Simulation summary

| formula | space group | theory | remark | result | observed |
|---|---|---|---|---|---|
| Mg₄Te₃S | Pmm2 | Boltzmann equation in r²SCAN+rVV10 | - | coherence fraction κ_C/(κ_P + κ_C) at 300 K from r2SCAN BTE calculations 0.94 %; lattice thermal conductivity anisotropy ratio κ_max/κ_min at 300 K (BTE, r2SCAN) 1.37; worst-direction phonon thermal conductivity k_ph at 300 K (Boltzmann transport, r2SCAN) 6.97 W/m-K; mean phonon Γ/ω at 300 K (r2SCAN BTE) 0.87 %; isotropically averaged lattice contribution to the thermal conductivity at 300 K (vdW-corrected r2SCAN) 7.91 W/m-K | - |
| Ag₂MgGeSe₄ | I4̄ | Boltzmann equation in r²SCAN+rVV10 | - | coherence fraction κ_C/(κ_P + κ_C) at 300 K from r2SCAN BTE calculations 35.33 %; lattice thermal conductivity anisotropy ratio κ_max/κ_min at 300 K (BTE, r2SCAN) 1.09; worst-direction phonon thermal conductivity k_ph at 300 K (Boltzmann transport, r2SCAN) 0.39 W/m-K; mean phonon Γ/ω at 300 K (r2SCAN BTE) 7.79 %; average lattice thermal conductivity at 300 K from the Boltzmann transport equation with r2SCAN 0.42 W/m-K | - |
| CaHgO₂ | R3̄m | Boltzmann equation in r²SCAN | - | coherence fraction κ_C/(κ_P + κ_C) at 300 K from r2SCAN BTE calculations 0.99 %; κ_ph anisotropy (most conductive over least conductive direction) at T = 300 K in r2SCAN 1.49; lattice thermal conductivity along the least conductive direction at 300 K (r2SCAN) 14.49 W/m-K; mean relative phonon linewidth at 300 K (r2SCAN) 2.2 %; average lattice thermal conductivity at 300 K from the Boltzmann transport equation with r2SCAN 16.84 W/m-K | - |
| ZrSi₂O₆ | C2/c | Boltzmann equation in r²SCAN | - | coherence fraction κ_C/(κ_P + κ_C) at 300 K from r2SCAN BTE calculations 3.67 %; lattice thermal conductivity anisotropy ratio κ_max/κ_min at 300 K (BTE, r2SCAN) 1.61; worst-direction phonon thermal conductivity k_ph at 300 K (Boltzmann transport, r2SCAN) 7.51 W/m-K; mean phonon Γ/ω at 300 K (r2SCAN BTE) 1.19 %; Tr(κ_L)/3 (r2SCAN, T = 300 K) 9.2 W/m-K | - |
| Al₂GeSe | I4̄2d | Boltzmann equation in r²SCAN | - | coherence fraction κ_C/(κ_P + κ_C) at 300 K from r2SCAN BTE calculations 1.15 %; κ_ph anisotropy (most conductive over least conductive direction) at T = 300 K in r2SCAN 1.06; lattice thermal conductivity along the least conductive direction at 300 K (r2SCAN) 21.59 W/m-K; mean relative phonon linewidth at 300 K (r2SCAN) 0.8 %; average lattice thermal conductivity at 300 K from the Boltzmann transport equation with r2SCAN 22.41 W/m-K | - |
| kesterite Ag₂ZnSnTe₄ | - | Boltzmann equation in r²SCAN+rVV10 | - | coherence fraction κ_C/(κ_P + κ_C) at 300 K from r2SCAN BTE calculations 5.88 %; lattice thermal conductivity anisotropy ratio κ_max/κ_min at 300 K (BTE, r2SCAN) 1.04; worst-direction phonon thermal conductivity k_ph at 300 K (Boltzmann transport, r2SCAN) 1.41 W/m-K; mean phonon Γ/ω at 300 K (r2SCAN BTE) 4.30 %; average lattice thermal conductivity at 300 K from the Boltzmann transport equation with r2SCAN 1.46 W/m-K | - |
| YHfCoAs₂ | P6₃mc | Boltzmann equation in r²SCAN | - | coherence fraction κ_C/(κ_P + κ_C) at 300 K from r2SCAN BTE calculations 1.10 %; lattice thermal conductivity anisotropy ratio κ_max/κ_min at 300 K (BTE, r2SCAN) 1.55; worst-direction phonon thermal conductivity k_ph at 300 K (Boltzmann transport, r2SCAN) 5.90 W/m-K; mean phonon Γ/ω at 300 K (r2SCAN BTE) 0.58 %; Tr(κ_L)/3 (r2SCAN, T = 300 K) 8.1 W/m-K | - |
| Ca₂GeO₄ (calcium orthogermanate) | P2₁/c | Boltzmann equation in r²SCAN | - | coherence fraction κ_C/(κ_P + κ_C) at 300 K from r2SCAN BTE calculations 33.60 %; lattice thermal conductivity anisotropy ratio κ_max/κ_min at 300 K (BTE, r2SCAN) 1.22; lattice thermal conductivity along the least conductive direction at 300 K (r2SCAN) 2.03 W/m-K; mean phonon Γ/ω at 300 K (r2SCAN BTE) 3.77 %; average lattice thermal conductivity at 300 K from the Boltzmann transport equation with r2SCAN 2.22 W/m-K | Ca2GeO4 (cunyite, Pnma): thermal conductivity = 0.03 W/(cm K) (298 K, Cr4+-doped laser crystal) |
| Al2Te2Se | Cc | Boltzmann equation in r²SCAN+rVV10 | - | coherence fraction κ_C/(κ_P + κ_C) at 300 K from r2SCAN BTE calculations 1.41 %; lattice thermal conductivity anisotropy ratio κ_max/κ_min at 300 K (BTE, r2SCAN) 1.53; worst-direction phonon thermal conductivity k_ph at 300 K (Boltzmann transport, r2SCAN) 4.20 W/m-K; mean phonon Γ/ω at 300 K (r2SCAN BTE) 0.85 %; average lattice thermal conductivity at 300 K from the Boltzmann transport equation with r2SCAN 5.16 W/m-K | - |
| SrSi₆N₈ | Imm2 | Boltzmann equation in r²SCAN | - | coherence fraction κ_C/(κ_P + κ_C) at 300 K from r2SCAN BTE calculations 2.64 %; lattice thermal conductivity anisotropy ratio κ_max/κ_min at 300 K (BTE, r2SCAN) 1.49; worst-direction phonon thermal conductivity k_ph at 300 K (Boltzmann transport, r2SCAN) 11.54 W/m-K; mean phonon Γ/ω at 300 K (r2SCAN BTE) 0.88 %; Tr(κ_L)/3 (r2SCAN, T = 300 K) 14.0 W/m-K | - |
| antifluorite magnesium germanide | Fm3̄m | Boltzmann equation in r²SCAN | - | coherence fraction κ_C/(κ_P + κ_C) at 300 K from r2SCAN BTE calculations 2.10 %; lattice thermal conductivity anisotropy ratio κ_max/κ_min at 300 K (BTE, r2SCAN) 1.00; worst-direction phonon thermal conductivity k_ph at 300 K (Boltzmann transport, r2SCAN) 10.12 W/m-K; mean phonon Γ/ω at 300 K (r2SCAN BTE) 1.14 %; average lattice thermal conductivity at 300 K from the Boltzmann transport equation with r2SCAN 10.12 W/m-K; direction-averaged κ_L (r2SCAN, 300 K, 20 nm grains) 5.02 W/m-K | thermal conductivity = 6.6 W/(m K) (300 K) |
| Sr3Ta6Si4O26 | P-62m | Boltzmann equation in r²SCAN | - | coherence fraction κ_C/(κ_P + κ_C) at 300 K from r2SCAN BTE calculations 50.90 %; lattice thermal conductivity anisotropy ratio κ_max/κ_min at 300 K (BTE, r2SCAN) 1.85; worst-direction phonon thermal conductivity k_ph at 300 K (Boltzmann transport, r2SCAN) 1.13 W/m-K; mean phonon Γ/ω at 300 K (r2SCAN BTE) 6.13 %; Tr(κ_L)/3 (r2SCAN, T = 300 K) 1.45 W/m-K | - |
| RbSb₂Se₄ | P1̄ | Boltzmann equation in r²SCAN | - | coherence fraction κ_C/(κ_P + κ_C) at 300 K from r2SCAN BTE calculations 28.87 %; lattice thermal conductivity anisotropy ratio κ_max/κ_min at 300 K (BTE, r2SCAN) 2.36; worst-direction phonon thermal conductivity k_ph at 300 K (Boltzmann transport, r2SCAN) 0.29 W/m-K; mean phonon Γ/ω at 300 K (r2SCAN BTE) 4.77 %; Tr(κ_L)/3 (r2SCAN, T = 300 K) 0.502 W/m-K | - |
| BaGa₂As₂ | P2/m | Boltzmann equation in r²SCAN | - | coherence fraction κ_C/(κ_P + κ_C) at 300 K from r2SCAN BTE calculations 5.92 %; lattice thermal conductivity anisotropy ratio κ_max/κ_min at 300 K (BTE, r2SCAN) 1.60; worst-direction phonon thermal conductivity k_ph at 300 K (Boltzmann transport, r2SCAN) 2.45 W/m-K; mean phonon Γ/ω at 300 K (r2SCAN BTE) 1.35 %; average lattice thermal conductivity at 300 K from the Boltzmann transport equation with r2SCAN 3.17 W/m-K | - |
| Zn5Te4Se | P3m1 | Boltzmann equation in r²SCAN | - | coherence fraction κ_C/(κ_P + κ_C) at 300 K from r2SCAN BTE calculations 2.05 %; lattice thermal conductivity anisotropy ratio κ_max/κ_min at 300 K (BTE, r2SCAN) 1.36; lattice thermal conductivity along the least conductive direction at 300 K (r2SCAN) 7.30 W/m-K; mean phonon Γ/ω at 300 K (r2SCAN BTE) 1.21 %; average lattice thermal conductivity at 300 K from the Boltzmann transport equation with r2SCAN 9.05 W/m-K | - |
| Cu2InAlS4 | I-4 | Boltzmann equation in r²SCAN+rVV10 | - | coherence fraction κ_C/(κ_P + κ_C) at 300 K from r2SCAN BTE calculations 1.75 %; lattice thermal conductivity anisotropy ratio κ_max/κ_min at 300 K (BTE, r2SCAN) 1.14; worst-direction phonon thermal conductivity k_ph at 300 K (Boltzmann transport, r2SCAN) 6.50 W/m-K; mean phonon Γ/ω (r2SCAN+vdW, 300 K) 3.4 %; average lattice thermal conductivity at 300 K from the Boltzmann transport equation with r2SCAN 7.12 W/m-K | - |
| Li₂BeI₄ | I4̄2m | Boltzmann equation in r²SCAN+rVV10 | - | coherence fraction κ_C/(κ_P + κ_C) at 300 K from r2SCAN BTE calculations 7.62 %; lattice thermal conductivity anisotropy ratio κ_max/κ_min at 300 K (BTE, r2SCAN) 1.54; worst-direction phonon thermal conductivity k_ph at 300 K (Boltzmann transport, r2SCAN) 0.86 W/m-K; mean phonon Γ/ω at 300 K (r2SCAN BTE) 3.31 %; isotropically averaged lattice contribution to the thermal conductivity at 300 K (vdW-corrected r2SCAN) 1.02 W/m-K | - |
| Hg₂Sn₂Sb₃As | C2 | Boltzmann equation in r²SCAN+rVV10 | - | coherence fraction κ_C/(κ_P + κ_C) at 300 K from r2SCAN BTE calculations 8.02 %; mean phonon Γ/ω at 300 K (r2SCAN BTE) 3.22 % | - |
| Mg3WN4 | Pmn21 | Boltzmann equation in r²SCAN | - | coherence fraction κ_C/(κ_P + κ_C) at 300 K from r2SCAN BTE calculations 1.00 %; lattice thermal conductivity anisotropy ratio κ_max/κ_min at 300 K (BTE, r2SCAN) 1.32; worst-direction phonon thermal conductivity k_ph at 300 K (Boltzmann transport, r2SCAN) 31.68 W/m-K; mean phonon Γ/ω at 300 K (r2SCAN BTE) 0.70 %; average lattice thermal conductivity at 300 K from the Boltzmann transport equation with r2SCAN 37.40 W/m-K | - |
| SrTa₂O₆ (strontium metatantalate) | Pnma | Boltzmann equation in r²SCAN | - | coherence fraction κ_C/(κ_P + κ_C) at 300 K from r2SCAN BTE calculations 10.85 %; mean relative phonon linewidth at 300 K (r2SCAN) 2.0 % | - |
| spinel Lu₂MgSe₄ | - | Boltzmann equation in r²SCAN+rVV10 | - | coherence fraction κ_C/(κ_P + κ_C) at 300 K from r2SCAN BTE calculations 4.00 %; lattice thermal conductivity anisotropy ratio κ_max/κ_min at 300 K (BTE, r2SCAN) 1.00; worst-direction phonon thermal conductivity k_ph at 300 K (Boltzmann transport, r2SCAN) 5.60 W/m-K; mean phonon Γ/ω at 300 K (r2SCAN BTE) 1.20 %; isotropically averaged lattice contribution to the thermal conductivity at 300 K (vdW-corrected r2SCAN) 5.6 W/m-K | - |
| Ce3Pt3Bi4 | I-43d | Boltzmann equation in r²SCAN | - | coherence fraction κ_C/(κ_P + κ_C) at 300 K from r2SCAN BTE calculations 14.53 %; mean phonon Γ/ω at 300 K (r2SCAN BTE) 2.19 % | - |
| Li₂Mg₂Si₅O₁₃ | P1̄ | Boltzmann equation in r²SCAN | - | coherence fraction κ_C/(κ_P + κ_C) at 300 K from r2SCAN BTE calculations 28.00 %; lattice thermal conductivity anisotropy ratio κ_max/κ_min at 300 K (BTE, r2SCAN) 1.36; worst-direction phonon thermal conductivity k_ph at 300 K (Boltzmann transport, r2SCAN) 2.50 W/m-K; mean phonon Γ/ω at 300 K (r2SCAN BTE) 2.40 %; Tr(κ_L)/3 (r2SCAN, T = 300 K) 3.01 W/m-K | - |
| MgSb₂O₄ | P4₂/mbc | Boltzmann equation in r²SCAN | - | coherence fraction κ_C/(κ_P + κ_C) at 300 K from r2SCAN BTE calculations 6.68 %; lattice thermal conductivity anisotropy ratio κ_max/κ_min at 300 K (BTE, r2SCAN) 1.74; worst-direction phonon thermal conductivity k_ph at 300 K (Boltzmann transport, r2SCAN) 3.58 W/m-K; mean phonon Γ/ω at 300 K (r2SCAN BTE) 1.70 %; average lattice thermal conductivity at 300 K from the Boltzmann transport equation with r2SCAN 4.47 W/m-K | - |
| CaAs2O6 | P-31m | Boltzmann equation in r²SCAN | - | coherence fraction κ_C/(κ_P + κ_C) at 300 K from r2SCAN BTE calculations 1.91 %; lattice thermal conductivity anisotropy ratio κ_max/κ_min at 300 K (BTE, r2SCAN) 2.79; worst-direction phonon thermal conductivity k_ph at 300 K (Boltzmann transport, r2SCAN) 7.81 W/m-K; mean phonon Γ/ω at 300 K (r2SCAN BTE) 0.85 %; Tr(κ_L)/3 (r2SCAN, T = 300 K) 17.1 W/m-K | - |
| Pd₆Ag₃Te | P2₁/m | Boltzmann equation in r²SCAN | - | coherence fraction κ_C/(κ_P + κ_C) at 300 K from r2SCAN BTE calculations 34.81 %; mean phonon Γ/ω at 300 K (r2SCAN BTE) 3.84 % | - |
| BiSb3Te6 | R3m | Boltzmann equation in r²SCAN+rVV10 | relaxed again to a volume 8% larger than its try's | coherence fraction κ_C/(κ_P + κ_C) at 300 K from r2SCAN BTE calculations 15.48 %; mean phonon Γ/ω (r2SCAN+vdW, 300 K) 3.3 %; average lattice thermal conductivity at 300 K from the Boltzmann transport equation with r2SCAN 1.25 W/m-K | Bi0.5Sb1.5Te3 (alloy, R-3m): thermal conductivity = 0.9 W/(m K) (298 K, lattice part, p-type, excess Te) |
| Ag₂GaAlSe₂S₂ | C2 | Boltzmann equation in r²SCAN | - | coherence fraction κ_C/(κ_P + κ_C) at 300 K from r2SCAN BTE calculations 22.67 %; lattice thermal conductivity anisotropy ratio κ_max/κ_min at 300 K (BTE, r2SCAN) 1.52; worst-direction phonon thermal conductivity k_ph at 300 K (Boltzmann transport, r2SCAN) 0.48 W/m-K; mean phonon Γ/ω at 300 K (r2SCAN BTE) 5.38 %; Tr(κ_L)/3 (r2SCAN, T = 300 K) 0.574 W/m-K | - |
| rocksalt magnesium sulfide | Fm3̄m | Boltzmann equation in r²SCAN | - | coherence fraction κ_C/(κ_P + κ_C) at 300 K from r2SCAN BTE calculations 1.19 %; lattice thermal conductivity anisotropy ratio κ_max/κ_min at 300 K (BTE, r2SCAN) 1.00; worst-direction phonon thermal conductivity k_ph at 300 K (Boltzmann transport, r2SCAN) 17.02 W/m-K; mean phonon Γ/ω at 300 K (r2SCAN BTE) 1.33 %; Tr(κ_L)/3 (r2SCAN, T = 300 K) 17.02 W/m-K | - |
| Rb₆MgCl₈ | Fm3̄m | Boltzmann equation in r²SCAN | - | coherence fraction κ_C/(κ_P + κ_C) at 300 K from r2SCAN BTE calculations 17.88 %; lattice thermal conductivity anisotropy ratio κ_max/κ_min at 300 K (BTE, r2SCAN) 1.00; worst-direction phonon thermal conductivity k_ph at 300 K (Boltzmann transport, r2SCAN) 0.90 W/m-K; mean phonon Γ/ω at 300 K (r2SCAN BTE) 7.15 %; Tr(κ_L)/3 (r2SCAN, T = 300 K) 0.90 W/m-K | - |
| K₃SbSe₄ (potassium tetraselenoantimonate) | R3c | Boltzmann equation in r²SCAN+rVV10 | - | coherence fraction κ_C/(κ_P + κ_C) at 300 K from r2SCAN BTE calculations 47.98 %; lattice thermal conductivity anisotropy ratio κ_max/κ_min at 300 K (BTE, r2SCAN) 1.10; worst-direction phonon thermal conductivity k_ph at 300 K (Boltzmann transport, r2SCAN) 0.32 W/m-K; mean phonon Γ/ω at 300 K (r2SCAN BTE) 6.55 %; average lattice thermal conductivity at 300 K from the Boltzmann transport equation with r2SCAN 0.34 W/m-K | - |
| Ga₂S₃ (gallium(III) sulfide) | P3̄m1 | Boltzmann equation in r²SCAN+rVV10 | - | coherence fraction κ_C/(κ_P + κ_C) at 300 K from r2SCAN BTE calculations 3.57 %; lattice thermal conductivity anisotropy ratio κ_max/κ_min at 300 K (BTE, r2SCAN) 6.14; vdW-corrected r2SCAN phonon thermal conductivity κ_ph in the direction of poorest heat conduction at 300 K 1.00 W/m-K; mean phonon Γ/ω (r2SCAN+vdW, 300 K) 3.7 %; average lattice thermal conductivity at 300 K from the Boltzmann transport equation with r2SCAN 4.45 W/m-K | - |